L12 PdAu3 by PBE -> volume 17.2 Å³/atom
ordered Hf0.5Ti0.5O2 (space group Pmn21), (100) slab, thickness t = 3.9 Å by PBEsol -> mean distance to the nearest neighbour 1.834 Å, distance between the film's outermost nuclei 2.442 Å, shortest distance between two atoms 1.805 Å
wurtzite AlP (space group P63mc) by SevenNet-0 (machine-learned potential) -> formation energy -0.65 eV/atom; vs expt.: AlP (F-43m): formation enthalpy -166.5 kJ/mol (single crystal, 298 K)
Sc2Pt3Si2 (space group Pbam), neutral Pt vacancy (4-fold site), 28-atom cell by PBE -> density of states within about 0.4 eV of the Fermi level 0.339 states/eV per atom
TiSiGe (space group F222) by PBE -> formation energy -0.46 eV/atom
PtNiSi2 (space group Pmc21) by LDA -> volume 13.1 Å³/atom
SiSeS, atomically thin sheet by PBEsol (remark: doubtful: it includes the strain energy of another functional's geometry) -> formation energy -0.53 eV/atom
HgMg3Zn2S4Se2 (space group Cm) by PW91 (remark: doubtful: it includes the strain energy of another functional's geometry) -> energy of mixing from HgZn5S4Se2 and HgMg5S4Se2 in the Cm structure 9.386 meV/atom
In2Ga2As3Sb (space group R3m), substitutional Si impurity at the Ga site (site 2 of 2), on 1 of 8 sublattice sites by PBEsol (remark: doubtful) -> lattice constant c 41.65 Å
FePt2Ni (space group P4/mmm), (110) slab, thickness t = 5.8 Å by MACE-MPA-0 (machine-learned potential) -> surface energy 2.05 J/m2
IrPt2 (space group Immm) by MACE-MPA-0 (machine-learned potential) -> volume 15.1 Å³/atom
potassium metasilicate (K2SiO3) (space group Cmcm) by SevenNet-0+D3(BJ) (machine-learned potential) -> formation energy -2.39 eV/atom; vs expt.: K2SiO3 (phase not stated): formation enthalpy -1545.1 kJ/mol, or -2.6689 eV/atom (298 K)
GeSi4C (space group P3m1), (11-20) slab, thickness t = 3.6 Å by PBE (remark: doubtful: it includes the strain energy of another functional's geometry) -> surface energy 0.65 J/m2
ullmannite-type PdSbTe by PBE -> density of states within about 0.4 eV of the Fermi level 0.450 states/eV per atom
θ-tantalum(III) nitride (space group P-6m2), (11-20) slab, thickness t = 5.9 Å by PET-MAD-S 1.6 (machine-learned potential) -> surface energy 3.29 J/m2
Co3NiSi8 (space group Pm-3m), neutral Co monovacancy, 24-atom supercell, referenced to the pure elements by MACE-MPA-0 (machine-learned potential) -> formation energy 3.00 eV
NaZnAs (space group P4/nmm), (100) surface, 10.3 Å film by HSE06@PBE -> theoretical smallest direct gap 0.822 eV
Ti3CoPd2Ge3 (space group Amm2), (010) slab, thickness t = 22.9 Å by PBE -> mean distance to the nearest neighbour 2.504 Å, distance between the film's outermost nuclei 21.36 Å, shortest distance between two atoms 2.356 Å
indium(II) sulfide (InS), atomically thin sheet by PBE+D3(BJ) -> electron affinity 4.73 eV
wurtzite CdS (space group P63mc), (11-20) surface, 10.3 Å film by HSE06@PBE -> ionization energy 6.72 eV; vs expt.: CdS (P63mc): ionisation energy 7.26 eV (photoemission)
InTiF4 (space group P-43m), neutral antisite Ti on the In sublattice, 24 atoms/cell by PBEsol -> mean outward shift of the defect site's first shell of neighbours -0.561 Å, largest shift of a host atom 0.561 Å
MoReS2Se2 (space group Cm), atomically thin sheet, 1-layer-thick film by rev-vdW-DF2 (remark: doubtful) -> work function 4.86 eV
ordered MoS0.75Te1.25 (space group Pm), substitutional Se impurity at the S site (site 3 of 3), on 1 of 6 sublattice sites by rev-vdW-DF2 -> lattice constant a 5.876 Å, lattice constant b 3.403 Å, lattice constant c 13.76 Å, mean distance from the doped site to its 3 nearest neighbours 2.545 Å, change in volume per atom 0.761 %
WSSe (space group R3m), atomically thin sheet, 1-layer-thick film by PET-OMAD-S+D3(BJ) (machine-learned potential) -> cleavage energy 0.94 J/m2